According to GGA-PBEsol, cubic CaBa3 (space group Pm-3m) has a minimum optical phonon frequency ω_min at the Γ point (imaginary modes negative) of 50.48 cm^-1.
At the HSE06+D3(BJ) level, cubic TiCl2 (space group Fm-3m) shows a maximum atom-resolved spin moment of 1.616 Bohr magnetons.
According to GGA-PBEsol, L12 ScPt3 has a lattice constant a of 3.953 Å, a D_calc of 16.95 g/cm³ and an avg. NN distance r_NN of 2.795 Å. Measurements on it find a = 3.958 Å (diffraction).
At the r2SCAN meta-GGA level, zinc-blende InP (space group F-43m) (at 3 GPa) shows a calculated bandgap of 1.3 eV. In experiments on InP (F-43m) at ambient pressure, the band gap is 1.35 eV (300 K).
At the PET-OMat-S (machine-learned potential) level, tetragonal NiAgCu2 (space group I4/mmm) shows a minimum optical phonon frequency ω_min at the Γ point (imaginary modes negative) of 137.6 cm^-1.
According to GGA-PBEsol, PtS (space group P42/mmc) (-2.25% uniaxial strain along [001], other dimensions held) (remark: doubtful) has an electron effective mass of 0.31 m₀.
According to GGA-PBEsol, tetragonal HgCdTe2 (space group P-4m2) (remark: doubtful) has a direction-averaged CLTE at 300 K of 5.418 ppm/K.
At the rSCAN level, cubic Pd (space group Fm-3m) (remark: doubtful: the average over energy may be far from the value at the Fermi level itself, and can even change the other way) shows a mean density of states in a window of roughly ±0.4 eV centred on E_F of 1.591 states/eV per atom.
At the GGA-PBEsol level, KYS2 (space group R-3m) shows a C33 of 77.56 GPa, a C44 of 28.96 GPa, a VRH Poisson's ratio of 0.236, a longitudinal wave velocity of the polycrystalline aggregate of 5.238 km s⁻¹, a polycrystalline shear wave velocity of 3.077 km s⁻¹ and a θ_D from the mean sound velocity of 347.5 K.
According to GGA-PBEsol, tetragonal AgTlI2 (space group I4/mcm) has a ΔH_f of -0.6 eV per atom.
According to PBE+SOC, cubic ZrRu (space group Pm-3m) (same cell size and shape as TiRu) has a mean density of states in a window of roughly ±0.2 eV centred on E_F of 0.289 states/eV per atom and a Fermi-surface average of v_F of 8.886 10⁵ m/s.
According to GGA-PBEsol, wurtzite ZnO (space group P6_3mc) has a minimum optical phonon frequency ω_min at the Γ point (imaginary modes negative) of 94.81 cm^-1, a Tr(κ_L)/3 at 300 K of 47.64 W/(m·K), a lattice thermal conductivity κ_⊥ (normal to c) at 300 K of 45.38 W/(m·K), a lattice thermal conductivity κ_L along c at 300 K of 52.16 W/(m·K) and an isotropic average of the lattice thermal conductivity tensor at 300 K in the absence of isotopic disorder of 53.01 W/(m·K). When ZnO (P63mc) is measured, the thermal conductivity is 60 W/(m K) (ceramic, 298 K, 0.5% porosity), the thermal conductivity is 60 W/(m K) (wurtzite, in the basal plane) and the thermal conductivity is 54 W/(m K) (single crystal, along c, 300 K).
At the r2SCAN meta-GGA level, tetragonal TiAgGa2 (space group I-4m2) shows a θ_D from the mean sound velocity of 320.1 K.
At the GGA-PBEsol level, orthorhombic VNbCN (space group Pmm2) shows a mean density of states in a window of roughly ±0.2 eV centred on E_F of 0.685 states/eV per atom, a Fermi-surface average of v_F of 2.768 10⁵ m/s, an isotropic shear modulus μ (Hill approximation) of 179.2 GPa, a Young's modulus (Voigt–Reuss–Hill average) of 451.7 GPa, a directionally averaged bare plasma frequency of 4.247 eV and a direction-averaged ρλ of 9.046 10⁻¹⁶ Ω m².
At the PET-OMAD-S (machine-learned potential) level, rock-salt YS shows an isotropic shear modulus μ (Hill approximation) of 40.73 GPa, a Young's modulus (Voigt–Reuss–Hill average) of 107.1 GPa, a C11 of 244.8 GPa, a C12 of 21.95 GPa, a C44 of 17.49 GPa and a VRH Poisson's ratio of 0.315. When it is measured, the shear modulus is 48.88 GPa (single crystal, isotropic average of ultrasonic single-crystal elastic constants), the Young's modulus is 125.5 GPa (single crystal, isotropic average of ultrasonic single-crystal elastic constants), the C11 is 250 GPa, the C12 is 20 GPa, the C44 is 30 GPa and the Poisson's ratio is 0.284 (NaCl type, polycrystal).
At the GGA-PBEsol level, tetragonal ScInN2 (space group P4/mmm) shows a cell volume per atom of 12 Å3/atom.